Calculated properties

Al$_3$As$_2$Sb (C222); r2SCAN; atomic volume: 25 Å³ per atom
InBSb$_2$ (P3m1); PBE; atomic volume: 26 Å³ per atom
B2 CoAl (Pm-3m), -2% biaxial strain in the (001) plane; EAM (force field); atomic volume: 14 Å³ per atom
VC (P-6m2); LDA; atomic volume: 9 Å³ per atom; vs experiment: VC (Fm-3m): volume = 9.14 Å³/atom (diffraction)
InGaSeTe (Ima2); MACE-MPA-0 (machine-learned potential); atomic volume: 30 Å³ per atom
NaAgIn$_2$S$_4$ (C2/m), at p = 2 GPa; PBEsol; atomic volume: 20 Å³ per atom
TaSiC2 (R3m); PET-MAD-S 1.6 (machine-learned potential); atomic volume: 12 Å³ per atom
KMnSi$_2$O$_6$ (C2/c); PBE+U; atomic volume: 12 Å³ per atom
ordered Sn$_{0.375}$Ge$_{0.375}$Si$_{0.25}$ (Pmm2); PBEsol; atomic volume: 26 Å³ per atom
YAH (yttrium orthoaluminate); PBEsol; atomic volume: 12 Å³ per atom; vs experiment: volume = 12.34 Å³/atom (diffraction)
Pt3PdGeSi3 (Pm), -0.5% biaxial strain in the (010) plane; r2SCAN; atomic volume: 15 Å³ per atom
ZrNbPd$_2$Si$_4$ (Pm); PBEsol; atomic volume: 15 Å³ per atom
Cd$_3$Zn$_3$S$_5$Se (Pmm2), at p = 8 GPa; PET-MAD-S 1.6 (machine-learned potential); atomic volume: 17 Å³ per atom
CuAu-type In$_{0.5}$Ga$_{0.5}$As; LDA; atomic volume: 25 Å³ per atom
Nb3WO8 (P2/m), -1% biaxial strain in the (001) plane; PET-MAD-S 1.6 (machine-learned potential); atomic volume: 11 Å³ per atom
Ru$_2$N (I4$_1$/amd); PBEsol; atomic volume: 11 Å³ per atom